Computed values

With TASK, we obtain for Cu2GaAlSe4 (copper gallium aluminum selenide) (I-4, #82) (shear strain of +3.6% between the [110] and [001] directions) a calculated minimum direct band gap of 1.540 eV. Calculations on Cu2InScO4 (copper indium scandium oxide) (P2/m, #10) (keeping the Cu2InAlO4 lattice) with DFT (PBEsol) yield a calculated minimum direct band gap of 1.711 eV. Calculations on SiGeO4 (Cc) with r²SCAN0 yield a calculated minimum direct band gap of 7.846 eV. Calculations on ordered Sn0.25Si0.75 (P-3m1, #164) (uniaxial [0001] strain of +1.5%) with PBE0 yield a calculated minimum direct band gap of 1.337 eV. Calculations on lead titanium oxide (P21/m, #11) ((100) in-plane biaxial strain of +3%) with DFT (r2SCAN) yield a calculated minimum direct band gap of 3.429 eV. Calculations on copper(I) tetrathiophosphate (Pmn21, #31) ((010) in-plane biaxial strain of -0.5%) with hybrid DFT (HSE06) yield a calculated minimum direct band gap of 2.422 eV. With hybrid DFT (HSE06), we obtain for As4GaIn4P (Imm2, #44) (-2.4% uniaxial deformation along [010], cell otherwise fixed) a calculated minimum direct band gap of 0.669 eV, a strain energy E_s of 5.689 meV per atom and an applied uniaxial stress (σ > 0 for tension) of -2.891 GPa. With hybrid DFT (HSE06), we obtain for As2BrClSr4 (P2/m, #10) ((100) in-plane biaxial strain of +2%) a calculated minimum direct band gap of 2.067 eV. Calculations on In2GaAlP4 (indium gallium aluminum phosphide) (P3m1, #156) (at p = 8 GPa) with DD-r²SCANH yield a calculated minimum direct band gap of 1.968 eV. Calculations on SnBr2 (C2/m) with mTASK yield a calculated minimum direct band gap of 3.363 eV. Experimentally, SnBr2 (Pnma) has a band gap of 3.4 eV. With M05-2X, we obtain for Cd2O6PY (R-3, #148) a calculated minimum direct band gap of 7.154 eV. With HSEsol, we obtain for AlBN2 (P3m1) (+1% biaxial strain in the (0001) plane) a calculated minimum direct band gap of 6.373 eV. With OFR2, we obtain for Al2AsGa2Sb3 (Cm, #8) a calculated minimum direct band gap of 0.557 eV. Calculations on AsGa3In2P4 (R3m, #160) with DFT (LDA) yield a calculated minimum direct band gap of 0.179 eV. Calculations on Be2P3Pb2Sb (C2, #5) with HISS+SOC (remark: doubtful) yield a calculated minimum direct band gap of 0.570 eV. With WC, we obtain for ordered AlAs0.5Sb0.5 (P-4m2, #115) (uniaxial [110] strain of -0.5%) a calculated minimum direct band gap of 0.596 eV. Calculations on caesium iodate (Pmn21, #31) with evGW0@r²SCAN yield a calculated minimum direct band gap of 4.699 eV and a median energy of optical excitations of 10.12 eV. In experiments on CsIO3 (R3m), the band gap is 4.2 eV (powder). Calculations on LaYO4 (lanthanum yttrium oxide) (P1, #1) ((010) in-plane biaxial strain of +4.5%) with hybrid DFT (HSE06) yield a calculated minimum direct band gap of 4.669 eV, a strain energy E_s of 28.25 meV per atom and an avg. in-plane stress (+ = tension) of 5.646 GPa. Calculations on disodium disulfide (P-6m2, #187) with RS-DDH yield a calculated minimum direct band gap of 3.353 eV. Calculations on Al2Te5 (aluminum telluride) (Cc, #9) (keeping the In2Te5 lattice) with HSE06+D3(BJ) yield a calculated minimum direct band gap of 1.488 eV. Calculations on ScGaAlN3 (scandium gallium aluminum nitride) (I4mm, #107) (at p = 8 GPa) with SCAN yield a calculated minimum direct band gap of 1.187 eV. Calculations on Al7As3Sb4 (R3m, #160) with r²SCAN0+SOC yield a calculated minimum direct band gap of 1.784 eV. With TASK, we obtain for CuPt-type In0.5Ga0.5P ((10-10) in-plane biaxial strain of +3%) a calculated minimum direct band gap of 1.341 eV. In experiments on unstrained In0.5Ga0.5P (CuPt-ordered, R3m), the band gap is 1.85 eV (298 K, ordered alloy, smallest gap observed). Calculations on lanthanum indium oxide (P63/mmc, #194) (uniaxial [11-20] strain of -1%) with hybrid DFT (HSE06) yield a calculated minimum direct band gap of 3.983 eV, a strain energy E_s of 0.693 meV per atom and an applied uniaxial stress (σ > 0 for tension) of -1.425 GPa.